Within PBE0, erbium orthoferrite (space group Pnma) is found to have an ε(0) of 25.7.

Experimentally, CaV2O6 (C2/m) has a static permittivity of 10.2 (ceramic, microwave frequency). CaV2O6 (space group C2/m) was studied in BLYP (remark: it relaxed far from the starting structure), where its ε(0) equals 12.0.

Within HSEsol, beryllonite (sodium beryllium phosphate) is found to have an ε(0) of 6.5.

Experiment gives ZnTa2O6 (Pbcn) a static permittivity of 38 (ceramic, microwave frequency). Within BLYP, zinc tantalate (space group P42/mnm) is found to have an ε(0) of 52.2.

When Sb2S3 (Pnma) is measured, the static permittivity is 180 (stibnite, along c, 298 K, at 1 kHz). stibnite antimony trisulfide was studied in DFT-PBEsol, where its ε(0) equals 70.6.

cristobalite-type boron phosphate was studied in DFT-r2SCAN, where its ε(0) equals 4.8.

Experimentally, CuBr (F-43m) has a static permittivity of 7.9 (300 K). gamma-CuBr (space group F-43m) was studied in r2SCANh, where its ε(0) equals 6.6.

Measurements on Ca2AlNbO6 (P21/c) find a static permittivity of 27 (ceramic, at 7.02 GHz). Within RPBE, double perovskite Ca2AlNbO6 is found to have an ε(0) of 30.9.

As measured, CoTiO3 (R-3) has a static permittivity of 19.5 (ceramic, at microwave frequency). cobalt titanate (space group R-3) was studied in revPBE+D3 (remark: D3 may have made this false), where its ε(0) equals 30.0.

Experimentally, CuI (F-43m) has a static permittivity of 6.5 (experimental value quoted from Hanson et al.). gamma-copper(I) iodide was studied in B3LYP, where its ε(0) equals 7.4.

As measured, BeO (P63mc) has a static permittivity of 6.5 (ceramic, at 1 MHz). Within r2SCAN+rVV10, wurtzite beryllium oxide is found to have an ε(0) of 6.9.

Measurements on KZnF3 (Pm-3m) find a static permittivity of 8.85. Within r2SCAN+D4, perovskite potassium zinc fluoride is found to have an ε(0) of 8.2.

As measured, CuB2O4 (I-42d) has a static permittivity of 5.3 (tetragonal, ceramic, 293 K, terahertz time domain spectroscopy). copper metaborate CuB2O4 was studied in r2SCAN+U, with HSE06's ε∞, where its ε(0) equals 5.9.

Experiment gives NaIO4 (I41/a) a static permittivity of 6.3 (scheelite structure, polycrystal, 298 K). scheelite-type NaIO4 (space group I41/a) was studied in DFT-PBEsol, where its ε(0) equals 9.3.

In the lab, TlBr (Pm-3m) shows a static permittivity of 30.3 (298 K, at 1 kHz-10 MHz). CsCl-type thallium bromide (space group Pm-3m) was studied in HSEsol, where its ε(0) equals 55.9.

Experiment gives SrF2 (Fm-3m) a static permittivity of 6.46 (at 300 K, by the method of substitution, on single crystals). cubic strontium fluoride was studied in HSE06+D3, where its ε(0) equals 6.7.